Simulation summary

SrPdCl4 in I4/mcm by HSEsol → bulk modulus 41 GPa
Sc2Ru2Al in Immm by HSE06 → bulk modulus 133 GPa
Zr3Nb3C4 in C2 by PET-OMAD-S (machine-learned potential) → bulk modulus 214 GPa
Zr3Ir2RhAl3 in P-62m by PBEsol → bulk modulus 173 GPa
MgAgZn in P-6m2 by HSE06 → bulk modulus 64 GPa
Na3As-type Na3P by PBEsol → bulk modulus 26 GPa; vs lab value: bulk modulus 26.5 GPa (hexagonal Na3As-type, powder, 300 K, XRD pressure-volume data)
Ba2Ca2GaSn in P-1 by PET-OMAD-S (machine-learned potential) → bulk modulus 21 GPa
CsHI2 in I4/mcm by PBEsol → bulk modulus 9 GPa